{"compound": "niobium zirconium oxide NbZr3O8", "space_group": "P-4m2, No. 115", "system": "at 3 GPa", "method": "GGA-PBEsol", "remark": "doubtful", "N(E) within ~0.4 eV of EF [states/eV per atom]": 0.254}
{"compound": "MoZr2CN2", "space_group": "P3m1, No. 156", "method": "PET-MAD-S 1.6 (machine-learned potential)", "bulk elastic modulus [GPa]": 245}
{"compound": "barium zirconium tin oxide Ba2ZrSnO6", "space_group": "P4/mmm, No. 123", "system": "(001) in-plane biaxial strain of -1.2%", "method": "mBJ", "harmonic mean of the directional hole effective masses [mₑ]": 1.775}
{"compound": "TiCa2GeAs4", "space_group": "I-4, No. 82", "method": "PET-OMAD-S (machine-learned potential)", "c11 [GPa]": 106.3, "c12 [GPa]": 56.88, "c13 [GPa]": 30.91, "c33 [GPa]": 30.19, "c44 [GPa]": 2.40}
{"compound": "WMoSe2Te2", "space_group": "P21/m", "system": "+1.6% biaxial strain in the (001) plane", "method": "DFT-LDA", "N(E) within ~0.4 eV of EF [states/eV per atom]": 0.335}
{"compound": "intermetallic Mn2CoNi", "space_group": "Pmmm, No. 47", "system": "at 4 GPa", "method": "GGA-PBEsol", "total magnetic moment per atom [μB per atom]": 0.00}
{"compound": "intermetallic ZrNi", "space_group": "P-6m2, No. 187", "system": "at 7.5 GPa", "method": "MS2", "N(E) within ~0.2 eV of EF [states/eV per atom]": 0.571}
{"compound": "stannite Cu2MnSnS4", "space_group": "I-42m", "expt.": "saturation moment per atom 0.5875 μB (in a saturating field, 1.4 K, vibrating-sample magnetometry)", "method": "r²SCAN", "total magnetic moment per atom [μB per atom]": 0.62}